First-principles data

crystal, symmetry, case, measured, functional, remark, computed electronic band gap [eV]
stannite-type Ag2ZnSnS4, -, under an applied pressure of 4.5 GPa, -, GGA-PBEsol, -, 0.2
Ta3TiRh4Cu16, "P-43m, no. 215", under an applied pressure of 6 GPa, -, BEEF-vdW, -, 0.0
Pt2MoTeSe5, Cm, -, -, r²SCAN, doubtful: it relaxed to a cell whose proportions differ from the given one's by over 8%, 0.3
Sn2Hg2S3Te, "R3m, no. 160", at the lattice parameters of Pb2Hg2S3Te, -, vdW-DF, -, 0.2
h-WO3, "P6/mmm, no. 191", "biaxially strained by +2% in the (11-20) plane, cell otherwise fixed", "WO3 (P6/mmm): band gap = 2.81 eV (nanostructure, UV-vis diffuse reflectance)", DD-RSH-CAM, -, 1.8
Ti2ScN, "P6_3/mmc, no. 194", at the lattice parameters of Zr2ScN, -, rMS-RPBEl, -, 0.0
CuZrPO5, C2/c, -, -, GGA-PBEsol, -, 2.0
Ba2AgSbO6, I4/m, "+2.4% uniaxial strain along [001], other dimensions held", -, HSE06, -, 2.1
Mn2ZnGa, I4/mmm, -, -, HISS, -, 0.0
Ca2MgAg4Ga3, "P-4m2, no. 115", -, -, HSEsol, -, 0.0
Bi2MnAlO6, "P4/mmm, no. 123", -, -, HSEsol, -, 0.0
MgTiAg4, "Cmmm, no. 65", "uniaxial [100] strain of +1.5%, laterally clamped", -, r²SCAN+SOC, -, 0.0